First-principles data

compound  space group  system  method  remark  result  experiment
ZrReSe<sub>4</sub>  No. 2  neutral Re monovacancy, 36-atom cell  r2SCAN+D3(BJ)  -  density of states within about 0.4 eV of the Fermi level 0.427 states/eV per atom  -
Ba<sub>6</sub>Mg<sub>7</sub>  No. 166  substitutional In impurity at the Mg site (3-fold site), 1 in 14  GAM  -  density of states within about 0.4 eV of the Fermi level 1.015 states/eV per atom  -
barium titanate  No. 11  substitutional Y impurity at the Ba site, 1 in 6  HSE06  -  substitution energy -0.04 eV  -
Ca<sub>2</sub>RhZn<sub>3</sub>(10-10) surface  No. 194  4.6 Å film  PBEsol+DMFT  -  largest lasting moment of a d shell in the paramagnet 0.019 μB; largest instantaneous moment of a d shell 0.947 μB; mass enhancement of the quasiparticles 1.022  -
Ga<sub>6</sub>PAs<sub>4</sub>Sb  No. 8  -  M05  -  calculated widest gap near the Fermi level 1.501 eV; calculated gap between filled and empty levels 1.501 eV  -
Cd<sub>2</sub>Zn<sub>3</sub>S<sub>5</sub>  No. 5  substitutional Al impurity at the Zn site (site 2 of 2), 1 in 9  BEEF-vdW  doubtful: it includes the strain energy of another functional's geometry  substitution energy 0.38 eV  -
Hf<sub>2</sub>NbTe<sub>6</sub>  No. 12  sheet, 1 layer  r²SCAN  -  density of states within about 0.2 eV of the Fermi level 0.465 states/eV per atom  -
H6PNO4  I-42d  C substituting for N, 1 in 4  PBEsol  -  calculated widest gap near the Fermi level 5.478 eV; calculated gap between filled and empty levels 0.000 eV  undoped H6PNO4 (I-42d): optical gap 6.8 eV (approximate one-photon absorption edge)
Na3Sr2CaSb2Bi  Amm2  -  PBEsol  -  transverse speed of sound in a polycrystal 2.248 km/s; elastic Debye temperature 236.8 K  -
Ba<sub>3</sub>NbFe<sub>2</sub>O<sub>9</sub>  No. 164  -  CHGNet 0.3.0 (machine-learned potential)  -  elastic constant C44 44.96 GPa; Poisson's ratio (Hill average) 0.314  -
Mg<sub>7</sub>CuO<sub>8</sub>  No. 123  neutral Mg monovacancy (site 2 of 4), 64-atom cell  PBEsol+DMFT  -  largest lasting moment of a d shell in the paramagnet 0.618 μB; largest instantaneous moment of a d shell 0.991 μB  -
BiSbTe<sub>3</sub>  No. 11  sheet, 2 layers  rev-vdW-DF2  -  ionization potential 5.12 eV  -
VCo<sub>3</sub>(0001) surface  No. 194  18.0 Å film  r²SCAN  doubtful  magnetic moment 0.52 μB/atom  -
Nb3Rh  Fm-3m  (110) surface, 6.8 Å film  HSE06  -  calculated band gap 0.00 eV  bulk Nb3Rh (Pm-3n): band gap 0 eV (a metal, no gap)
BaIr<sub>2</sub>As<sub>2</sub>(101) surface  No. 139  15.4 Å film  BEEF-vdW  doubtful: it includes the strain energy of another functional's geometry  surface energy 0.80 J/m2  -
WMo<sub>3</sub>S<sub>6</sub>Te<sub>2</sub>  No. 156  -  mTASK  -  calculated widest gap near the Fermi level 0.689 eV; calculated gap between filled and empty levels 0.689 eV  -